First-principles data

optB86b-vdW gives B5N4P in Imm2 a calculated band gap of 0.55 eV.
PET-OMAD-S (machine-learned potential) predicts that Mg2In3AlO8 (magnesium indium aluminum oxide) in R-3m has a bulk elastic modulus of 144 GPa.
HSE06 hybrid DFT gives Ag2Sn intermetallic in P-1 a calculated band gap of 0.00 eV.
r²SCANh predicts that SnSi3 in P3m1 (at 1 GPa) has a calculated band gap of 0.55 eV.
WC gives chalcopyrite AgAlS2 (P = 1.5 GPa) a calculated band gap of 1.88 eV. Experimentally, AgAlS2 (I-42d) at ambient pressure has a band gap of 3.13 eV (single crystal, room-temperature gap).
GFN1-xTB (tight binding) gives Ti4HfC4 (titanium hafnium carbide) in I4/m a VRH shear modulus G of 96.03 GPa, an E_VRH of 247.8 GPa, an elastic constant C11 of 315.9 GPa, an elastic constant C12 of 111.5 GPa, an elastic constant C13 of 137.4 GPa and an elastic constant C33 of 382.2 GPa.
r2SCAN meta-GGA gives Nb4CuIn intermetallic in I422 a crystal density of 8.534 g/cm^3, an average nearest-neighbor distance of 2.663 angstrom, an a of 6.413 angstrom, a lattice parameter c of 5.205 angstrom and an In-site bond length averaged over the 10 nearest neighbours of 2.738 angstrom.
HISS gives Cu3PSe4 in P-43m (remark: doubtful) a calculated band gap of 0.78 eV. As measured, Cu3PSe4 (Pmn21) has a band gap of 1.35 eV (optical band gap).
vdW-DF2 predicts that SrGe4Se2S3 in Immm (remark: doubtful) has a hole effective mass (harmonic mean over directions) of 0.207 mₑ.
BEEF-vdW gives AlInSSe2 in Cc an aggregate compressional wave velocity VP of 3.291 km/s, a vt (polycrystal) of 1.969 km/s and a ΘD (elastic) of 213.2 K.
r2SCAN meta-GGA gives AsBiLa4Sb2 in P2/m a mean atomic volume of 34.3 Å^3/atom.
PET-OMAD-S+D3(BJ) (machine-learned potential) predicts that Cl2O4Sr in Ccce has a lowest zone-centre optic mode frequency (negative when imaginary) of 87.32 cm^-1.
HISS gives Rb2GaF5 (rubidium gallium fluoride) in P4/mmm a mean atomic volume of 19.0 Å^3/atom.
HSE06 hybrid DFT predicts that Sr2Ag8ZnHg in P-6m2 has a vt (polycrystal) of 1.717 km/s and a ΘD (elastic) of 203.1 K.
HSE06 hybrid DFT predicts that GeSi3 in P3m1 (P = 8 GPa) has a calculated band gap of 0.80 eV.
DFT (PBEsol) predicts that Sc3InN4 (scandium indium nitride) in Pmmm has a mean atomic volume of 11.5 Å^3/atom.